Computed values

Within PET-OMat-S (machine-learned potential), C3HfNb2Ta3 [P3m1, #156] is found to have a mean atomic volume of 14.4 Å³ per atom.
PbTa2 [I4/mmm, #139] was studied in LDA, where its mean atomic volume equals 19.0 Å³ per atom.
Br4In3K [Cmmm, #65] was studied in MACE-MPA-0 (machine-learned potential), where its mean atomic volume equals 38.2 Å³ per atom.
BiCa2IO6 [R3, #146] was studied in PBEsol, where its mean atomic volume equals 15.3 Å³ per atom.
Within r2SCANh+SOC, CuLaMgP2 [P3m1, #156] (-1.6% biaxial strain in the (11-20) plane) is found to have a mean atomic volume of 20.2 Å³ per atom.
Within PET-OMAD-S (machine-learned potential), Ge2Hg2Sr [I4/mmm, #139] is found to have a mean atomic volume of 24.1 Å³ per atom.
AsAu2O8P [C2, #5] was studied in vdW-DF2 (remark: doubtful: it relaxed to a cell whose proportions differ from the given one's by over 8%), where its mean atomic volume equals 15.6 Å³ per atom.
Within PBEsol, CoIrNbRu [Pmmm, #47] (at 1.5 GPa) is found to have a mean atomic volume of 13.5 Å³ per atom.
Within PET-OMAD-S+D3(BJ) (machine-learned potential), N2SeZr2 [P63/mmc, #194] (+0.5% biaxial strain in the (0001) plane) is found to have a mean atomic volume of 14.7 Å³ per atom.
Within r2SCAN, Al2As3Ga [R3, #146] is found to have a mean atomic volume of 22.9 Å³ per atom.
Within PET-MAD-S 1.6 (machine-learned potential), BInN2 [P-4m2, #115] is found to have a mean atomic volume of 9.9 Å³ per atom.
AsPPdRb2 [P21/m, #11] (-2.4% biaxial strain in the (001) plane) was studied in PET-MAD-S 1.6 (machine-learned potential), where its mean atomic volume equals 29.2 Å³ per atom.
CsRbK2ZnAs2 [R3m] was studied in HSE06, where its mean atomic volume equals 41.0 Å³ per atom.
Al5Cu4Ru [P4/mmm, #123] was studied in r2SCAN+rVV10, where its mean atomic volume equals 12.9 Å³ per atom.
Within HSEsol, Ag2Au4La5Y [I4mm, #107] is found to have a mean atomic volume of 25.9 Å³ per atom.
Within PET-MAD-S 1.6+D3(BJ) (machine-learned potential), CdHg4Mg2S7 [R3m, #160] is found to have a mean atomic volume of 24.6 Å³ per atom.
In the lab, CSi (R3m) at ambient pressure shows a volume of 10.33 Å³/atom (diffraction). Within r2SCAN+D3(BJ), CSi [Cmmm, #65] (at 2 GPa) is found to have a mean atomic volume of 14.1 Å³ per atom.
GeSiTa2Zr2 [P4mm, #99] was studied in HSE06, where its mean atomic volume equals 17.8 Å³ per atom.
When AuSb2 (Fm-3m) is measured, the volume is 24.57 Å³/atom (diffraction). Within r2SCAN, AuSb2 [Pnnm, #58] is found to have a mean atomic volume of 26.5 Å³ per atom.
Experimentally, unstrained GaNbO4 (C2) has a volume of 12.59 Å³/atom (diffraction). Within r2SCAN+rVV10, GaNbO4 [C2/m] (+3% biaxial strain in the (010) plane) is found to have a mean atomic volume of 12.8 Å³ per atom.
Within MACE-MPA-0+D3(BJ) (machine-learned potential), InK2O4Sc [P2/m, #10] is found to have a mean atomic volume of 14.2 Å³ per atom.
Within HSE03, Mn3FeAl4 [P4/mmm] (-1.5% biaxial strain in the (110) plane) (remark: doubtful: it relaxed to a cell whose proportions differ from the given one's by over 8%) is found to have a mean atomic volume of 14.2 Å³ per atom.
Within PBEsol+U, CoCuS2 [P21/m, #11] is found to have a mean atomic volume of 15.6 Å³ per atom.
Within r2SCAN+D3(BJ)-ATM, GeInN2Ti4 [P-6m2, #187] is found to have a mean atomic volume of 13.4 Å³ per atom.
As measured, unstrained Mg2SiO4 (Pnma) has a volume of 10.36 Å³/atom (295 K, diffraction). Within PBEsol, Mg2SiO4 [P-3m1] (-2.4% uniaxial strain along [1-100]) is found to have a mean atomic volume of 10.4 Å³ per atom.
AlIn3NSb3 [Amm2, #38] was studied in MS-PBEl, where its mean atomic volume equals 28.5 Å³ per atom.
Within r2SCAN, Nb2P4WZr [Pmm2, #25] is found to have a mean atomic volume of 16.2 Å³ per atom.
MgO2Zn [I41/amd, #141] (-1.5% biaxial strain in the (001) plane) was studied in PET-MAD-S 1.6+D3(BJ) (machine-learned potential), where its mean atomic volume equals 9.3 Å³ per atom.
Within PBEsol, Ag2FrRbTe2 [C2/m, #12] is found to have a mean atomic volume of 35.2 Å³ per atom.
As measured, Ni5Sc (P6/mmm) has a volume of 12.34 Å³/atom (diffraction). Ni5Sc [F-43m, #216] was studied in PET-OMAD-S (machine-learned potential), where its mean atomic volume equals 11.9 Å³ per atom.
Within r2SCAN, Mo2NbTa3 [P4/mmm, #123] is found to have a mean atomic volume of 17.1 Å³ per atom.
Ag3GaLa [I4mm, #107] was studied in r2SCAN+SOC, where its mean atomic volume equals 21.7 Å³ per atom.